DFT results

With mBEEF, we obtain for a neutral vacant P site in yttrium copper phosphide (YCuP) in P63/mmc (24-atom supercell) a density of states within about 0.4 eV of the Fermi level of 0.499 states/eV per atom.
Calculations on orthorhombic TiLaO3 with DFT-r2SCAN yield a lattice constant a of 5.598 Å, a lattice constant b of 7.887 Å and a lattice constant c of 5.564 Å. As measured, it has a = 5.644, b = 5.588, c = 7.901 Å (orthorhombic perovskite, GdFeO3-type, 8 K, Pbnm setting, high-resolution neutron powder diffraction, on the paper's own axes).